Computed values

formula	space group	case	lab value	method	remark	result
Bi2Sb2Se3Te3	Cm	2D sheet, 2 layers thick	-	HSE06@PBE	-	calculated energy gap 0.6 eV
Fe3Co2Ni	Cmmm	-	-	PBE	-	mean density of states in a window of roughly ±0.2 eV centred on E_F 0.990 states/eV per atom; spin polarisation of the electronic states near the Fermi level -72.41 %; maximum site-projected spin moment 2.738 μB
(11-20)-oriented GaAlO3 surface	R3c	film 4.9 angstroms in thickness	-	PBEsol	-	mean NN distance 1.832 Å; separation of the film's two opposite outermost atomic planes 4.252 Å; shortest interatomic distance 1.758 Å
Ge3C	P63mc	(11-20) surface, 7.3 Å film	-	PBE	-	γ_surf 0.5 J m⁻²
W3MoSi8	P2/m	Hf dopant on a W site (HfW) (site 1 of 2), 1/6 substitution	-	PBEsol	-	substitution energy 0.4 eV
In2AlNAs2	Imm2	-	-	SevenNet-0 (machine-learned potential)	doubtful: it relaxed to a cell whose proportions differ from the given one's by over 8%	formation enthalpy -0.2 eV atom⁻¹
HfZrO4	C2/m	-	-	SevenNet-l3i5 (machine-learned potential)	-	atomic volume 15 Å3/atom
Li2PtH4	I4/mmm	Cu dopant on a Pt site (CuPt), 1/4 substitution	-	PBE	doubtful: it includes the strain energy of another functional's geometry	substitution energy 2.6 eV
(110)-oriented rock-salt LiH surface	-	film 14.1 angstroms in thickness	-	LAK	-	conduction band minimum below the vacuum level 0.9 eV
PdTiMoS6	Cm	Sb substituting for S (site 4 of 6), 1 in 18	-	r²SCAN+D3(BJ)	-	lattice parameter b 3.190 Å; c lattice constant 9.706 Å; average bond length at the dopant site (3 nearest neighbors) 2.768 Å; relative change in mean atomic volume 1.520 %
(001)-oriented ullmannite-type PdSbTe surface	-	film 13.3 angstroms in thickness	-	PET-MAD-S 1.6 (machine-learned potential)	-	γ_surf 0.4 J m⁻²
W3MoS6Se2	Cm	sheet, 1 layer	-	PBE+D3(BJ)	-	mean NN distance 2.426 Å; vertical height h between the lowest and highest atoms 3.306 Å; unit cell dimension a 6.378 Å; lattice parameter b 11.03 Å
Y2AlSi2	Immm	(100) surface, 12.2 Å film	-	PBE	-	γ_surf 1.4 J m⁻²
(110)-oriented Mn3Si surface	Fm-3m	film 5.9 angstroms in thickness	bulk Mn3Si (Fm-3m): band gap 0 eV (a metal, no gap)	PBEsol	doubtful	calculated energy gap 0.0 eV
(110)-oriented Sr2SeS surface	P4/mmm	film 6.2 angstroms in thickness	-	r²SCAN	-	ionization energy 4.8 eV
Al2O3	R-3	neutral missing O atom (VO), 40 atoms/cell	undoped Al2O3 (phase not stated): band gap 9.0 eV (approximate)	HSE06@PBE	-	calculated maximum gap around the Fermi energy 5.029 eV; calculated energy of the lowest unoccupied state relative to the highest occupied state 5.029 eV
Pb2HfTiO6	Pmm2	-	-	r²SCAN	-	atomic volume 14 Å3/atom
InGaAl2O6	Cm	Cd dopant on an In site (CdIn), 25% Cd-doped	-	PBE	-	total spin moment per cell 1 μB; maximum site-projected spin moment 0.110 μB
(001)-oriented pyrite-type CuS2 surface	-	film 11.4 angstroms in thickness	-	PBEsol	-	mean NN distance 2.154 Å; separation of the film's two opposite outermost atomic planes 9.789 Å; shortest interatomic distance 2.038 Å
NbMo2S3Se3	P3m1	neutral missing S atom (VS) (site 1 of 3), 36 atoms/cell	-	LDA	-	mean density of states in a window of roughly ±0.4 eV centred on E_F 0.254 states/eV per atom
TaNbN2	P-3m1	neutral Ta vacancy, 32-atom cell	-	PBE	-	mean density of states in a window of roughly ±0.4 eV centred on E_F 0.241 states/eV per atom
CaSn3Se4	Pm-3m	-	-	PBE	-	Hill shear modulus 27.98 GPa; Young's modulus (Voigt–Reuss–Hill average) 70.62 GPa; single-crystal elastic constant C11 119.3 GPa; single-crystal elastic constant C12 14.54 GPa; single-crystal elastic constant C44 17.87 GPa
Mg2Cd2Se3S	Cm	-	-	PBE+D3(BJ)	-	electron effective mass m* 0.15 m0
(10-10)-oriented wurtzite ZnO surface	-	film 11.2 angstroms in thickness	bulk ZnO (P63mc): band gap 3.2 eV (300 K)	HSE06	-	calculated minimum direct band gap 2.488 eV